Computed values

## Ga2BaAs2 (space group P21/c, no. 14), -4.5% biaxial strain parallel to (010)
PBEsol results
volume: 24.0 A^3/atom
experimental value: unstrained Ga2BaAs2 (P21/c): volume = 25.62 Å³/atom (200 K, diffraction)

## ScInGeSiO7 (space group P1)
HSE06 results
computed Eg: 5.17 eV

## KLaCd2O4 (space group P4/mmm), +0.5% uniaxial strain along [100]
SevenNet-0 (machine-learned potential) results
volume: 16.9 A^3/atom

## Fe4ScLa (space group F-43m, no. 216)
SevenNet-0 (machine-learned potential) results
remark: without LO-TO splitting
top zone-centre optical mode: 199 cm^-1